Calculated properties

crystal & symmetry & system & measured & theory & result \\
\hline
phenacite-type trigermanium tetranitride & - & initial structure: P63 & Ge3N4 (phase not stated): formation enthalpy -15.1 kcal/mol (298 K) & SevenNet-l3i5+D3(BJ) (machine-learned potential) & ΔE$_f$ -0.2 eV/atom \\
Sn2Si3 & Imm2 & +1% biaxial strain in the (100) plane, other dimensions held & - & GFN1-xTB (tight binding) & total energy per atom referenced to zero strain 2.747 meV atom⁻¹; mean in-plane stress σ$_∥$ (positive = tensile) 1.633 GPa \\
Ga2AlSbAs2 & I-4m2 & - & - & DFT-PBEsol & cell volume per atom 25 Å3/atom \\
TaNb$_6$N$_7$ & #148 & external pressure of 6 GPa & - & DFT-PBEsol & theoretical band-gap energy 0.0 eV \\
cadmium gallium sulfide & #227 & - & CdGa2S4 (I-4): electron mass 0.21 m_e (single crystal, along c, 10 K, analysis of measured exciton spectra) & DFT (LDA) & average electron effective mass 0.10 m0 \\
Pb$_4$S$_3$Se & #166 & uniaxially strained by -0.8% along [0001] & - & DFT-PBE & total energy per atom referenced to zero strain 0.285 meV atom⁻¹; axial stress under uniaxial loading (tensile positive) -0.407 GPa \\
Sc$_2$AlN$_3$ & #71 & -0.5% (001) biaxial strain & - & DFT-r2SCAN & average electron effective mass 0.34 m0 \\
Ti$_2$Ta$_2$NbVC$_6$ & #38 & uniaxially strained by -3% along [001] & - & optB88-vdW & electronic density of states near the Fermi level (within about 0.4 eV) 0.397 states/eV per atom \\
V2RuCoGe2 & Pmn21 & - & - & DFT-PBE & ΔE$_f$ -0.2 eV/atom \\
Mg$_5$HgSe$_5$Te & #156 & - & - & DFT-PBEsol & ΔE$_f$ -1.0 eV/atom \\
Sn5GeSi4 & R3m & +1% biaxial strain in the (11-20) plane & - & DFT-PBEsol & electronic density of states near the Fermi level (within about 0.2 eV) 0.194 states/eV per atom; total energy per atom referenced to zero strain 1.479 meV atom⁻¹; mean in-plane stress σ$_∥$ (positive = tensile) 0.868 GPa \\
TaNbO5 & P21/m & -1.5% biaxial strain in the (001) plane & - & DFT-PBE & theoretical band-gap energy 1.9 eV \\